compound & symmetry & case & functional & remark & result & experimental value \\
\hline
beta-Sn & I41/amd & (100) surface, 5.9 Å film & DFT (PBE) & - & work function 3.86 eV & work function = 4.4 eV ((100) face) \\
Cd3CoSe3S & Amm2 & - & PET-OMat-S (machine-learned potential) & - & formation energy -0.42 eV/atom & - \\
Si3CGe2 & Cm & - & DFT-LDA & - & density of states within about 0.4 eV of the Fermi level 0.085 states/eV per atom & - \\
α-GeS & - & freestanding sheet, 1 monolayer & rVV10 & - & mean distance to the nearest neighbour 2.445 Å; height between the outermost atoms 2.583 Å; lattice constant a 3.735 Å; lattice constant b 4.389 Å & - \\
Al$_{2}$O$_{3}$ & R$\bar{3}$, No. 148 & P substitutional on O (PO), 1 out of 24 & DFT (PBE) & - & net spin moment of the cell 0.999 μB; largest spin moment on one atom 0.327 μB & - \\
ordered NaCl$_{0.6}$Br$_{0.4}$ & C2/m, No. 12 & - & MACE-MPA-0+D3(BJ) (machine-learned potential) & - & bulk modulus 23 GPa & - \\
(110) ordered Mg$_{0.5}$Zn$_{0.5}$O surface & P4/mmm, No. 123 & 10.6 Å slab & DFT-LDA & doubtful: it includes the strain energy of another functional's geometry & surface energy 1.08 J/m2 & - \\
HfSSe & P3m1 & sheet, 3 layers & PBE+D3(BJ) & - & mean electron effective mass 0.39 m_e & - \\
Pb3C2Ge & P3m1 & - & r2SCAN meta-GGA & - & density of states within about 0.2 eV of the Fermi level 0.245 states/eV per atom & - \\
(010) CGe$_{3}$Si$_{3}$Sn surface & Cm, No. 8 & 9.6 Å slab & DFT (PBEsol) & - & work function 4.66 eV & - \\
Cl$_{6}$CuLi$_{5}$ & P3m1, No. 156 & Cd substitutional on Li (CdLi) (site 2 of 5), 1 out of 15 & DFT-LDA & doubtful: it includes the strain energy of another functional's geometry & substitution energy 3.93 eV & - \\
BiS$_{4}$SbSn & - & neutral Sb-site vacancy (VSb) in a sheet, 28 atoms per supercell & LAK & doubtful & work function 5.80 eV & - \\
ordered Sn$_{1.5}$Ge$_{1.5}$N$_{4}$ & P$\bar{6}$, No. 174 & Sb substitutional on Sn (SbSn), 1 out of 6 & DFT (PBEsol) & - & lattice constant a 8.407 Å; lattice constant c 3.257 Å; mean distance from the doped site to its 4 nearest neighbours 2.029 Å; change in volume per atom 0.712 % & - \\
CGeS$_{4}$ & I$\bar{4}$, No. 82 & - & r2SCAN meta-GGA & - & lattice constant a 5.388 Å; lattice constant c 8.171 Å & - \\
CdCl$_{8}$Li$_{4}$Zn & F$\bar{4}$3m, No. 216 & - & DFT (PBEsol) & - & bulk modulus 35 GPa & - \\
CGeSi$_{2}$ & P6$_{3}$mc, No. 186 & - & r2SCAN meta-GGA & - & density of states within about 0.4 eV of the Fermi level 0.171 states/eV per atom & - \\
CaMn$_{2}$Sb$_{2}$ & P$\bar{3}$m1, No. 164 & at a (0001) biaxial strain of -2.4%, indices referred to the ordered structure's axes & r2SCAN meta-GGA & - & largest spin moment on one atom 4.002 μB & unstrained CaMn2Sb2 (trigonal CaAl2Si2-type, P-3m1): ordered moment = 2.8 μB (for Mn, neutron diffraction) \\
Bi$_{3}$GeSb$_{3}$Se$_{12}$Sn$_{2}$ & - & freestanding sheet & DFT (PBEsol) & - & formation energy -0.29 eV/atom & - \\
defect chalcopyrite Al$_{2}$Se$_{4}$Zn & - & - & r2SCAN meta-GGA & - & mean electronic relative permittivity 5.639; long-wavelength refractive index (mean over directions) 2.375; birefringence (extraordinary less ordinary index) 0.004 & - \\
BiBrCdS$_{2}$ & C2/m, No. 12 & - & DFT-LDA & - & calculated smallest direct gap 1.526 eV & - \\
PbCdSSe & P3m1 & - & r2SCAN+rVV10 & - & calculated band gap 0.79 eV & - \\
Ba$_{2}$O$_{9}$SrTi$_{3}$ & Pmm2, No. 25 & neutral Ti-site vacancy (VTi) (site 2 of 2), 30 atoms per supercell & DFT (PBE) & - & largest spin moment on one atom 0.484 μB & - \\
1T-SnSe2 & P-3m1 & sheet, 3 layers & r2SCAN+D3(BJ) & - & cleavage energy 0.30 J/m2 & - \\
Hg$_{3}$SSe$_{2}$TeZn & Pm, No. 6 & - & HSE03 & doubtful: the step to a band edge, which was taken from another method's bands, may not hold here & calculated band gap 0.00 eV & - \\